Simulation summary

crystal & symmetry & case & lab value & functional & remark & result \\
\hline
orthorhombic Al$_{5}$As$_{3}$Sb$_{2}$ & Imm2 & (1 0 0) surface plane, t$_{film}$ = 8.3 Å & - & HSE06 & - & specific surface energy 0.69 J m⁻² \\
orthorhombic Ti$_{2}$Cu$_{3}$Al intermetallic & Cmmm & - & - & PET-OMat-S (machine-learned potential) & - & lowest Γ-point phonon frequency excluding acoustic modes (imaginary reported as negative) 62.56 cm⁻¹ \\
α″-Fe$_{8}$N & - & (1 0 1) surface plane, t$_{film}$ = 16.5 Å & - & HISS & - & maximum site-projected spin moment 3.196 Bohr magnetons \\
orthorhombic Li$_{2}$O (lithium oxide) & Pnma & - & Li2O (Fm-3m): band gap = 8.0 eV & r²SCAN+D3(BJ) & - & calculated maximum gap around the Fermi energy 6.942 eV; calculated HOMO-LUMO gap 6.942 eV \\
tetragonal LaYAl$_{2}$ intermetallic & P4/mmm & (1 1 0) surface plane, t$_{film}$ = 10.3 Å & - & PET-MAD-S 1.6 (machine-learned potential) & - & specific surface energy 1.04 J m⁻² \\
monoclinic RaAs$_{3}$ (radium arsenide) & C2/m & Cs-for-Ra substitution, on 1 of 8 sublattice sites & - & r²SCAN+SOC & - & electronic DOS in a window of about ±0.4 eV centered on the Fermi energy 0.122 states/eV per atom \\
tetragonal Ag$_{4}$Cu intermetallic & I4/m & (1 0 0) surface plane, t$_{film}$ = 9.5 Å & - & SevenNet-0 (machine-learned potential) & - & specific surface energy 1.01 J m⁻² \\
HfTiGe2O8 & Cm & neutral Ge vacancy (site 1 of 2), 36-atom cell & - & OFR2 & - & total spin moment m$_{s}$ of the cell 4 Bohr magnetons; maximum site-projected spin moment 1.192 Bohr magnetons \\
trigonal MoN (molybdenum nitride) & P3m1 & Ir-for-Mo substitution, on 1 of 18 sublattice sites & - & PBEsol & - & electronic DOS in a window of about ±0.4 eV centered on the Fermi energy 0.488 states/eV per atom \\
monoclinic Sc$_{2}$HfSiO$_{7}$ & Cm & - & - & PBEsol & - & mean clamped-ion dielectric constant 3.844; directionally averaged long-wavelength refractive index 1.961 \\
tetragonal ScAlGe (scandium aluminum germanide) & P4/nmm & (1 0 0) surface plane, t$_{film}$ = 3.9 Å & - & LDA & - & electronic DOS in a window of about ±0.2 eV centered on the Fermi energy 0.840 states/eV per atom \\
triclinic CuHgF$_{5}$ (copper mercury fluoride) & P$\bar{1}$ & Al-for-Hg substitution, on 1 of 4 sublattice sites & - & PBEsol & - & lattice parameter along the a axis 3.677 angstrom; lattice constant b 5.211 angstrom; lattice constant c 5.308 angstrom; average distance from the impurity site to the 6 nearest atoms 1.835 angstrom; volumetric strain based on volume per atom -6.075 % \\
tetragonal Al$_{2}$MoO$_{6}$ (aluminum molybdenum oxide) & P4$_{2}$/mnm & (1 0 0) surface plane, t$_{film}$ = 4.5 Å & - & HSE06 & - & mean nearest-neighbour distance 1.752 angstrom; height difference between the highest and lowest nuclei in the film 4.390 angstrom; smallest interatomic separation 1.722 angstrom \\
orthorhombic Y$_{2}$Co$_{5}$Ni$_{5}$ intermetallic & Pmmm & Pd-for-Ni substitution (next to 4 Co and 4 Ni), on 1 of 10 sublattice sites & - & PET-OMat-S (machine-learned potential) & - & substitutional energy -0.26 eV \\
cubic perovskite CsCaH$_{3}$ & - & neutral H-site vacancy, 40-atom cell, chemical potentials of the pure elements & - & rVV10 & doubtful: it includes the strain energy of another functional's geometry & defect formation enthalpy ΔH$_{f}$ 1.39 eV \\
orthorhombic TlGeI$_{3}$ & Pnma & (0 1 0) surface plane, t$_{film}$ = 4.3 Å & - & PET-OMat-S (machine-learned potential) & - & specific surface energy 0.05 J m⁻² \\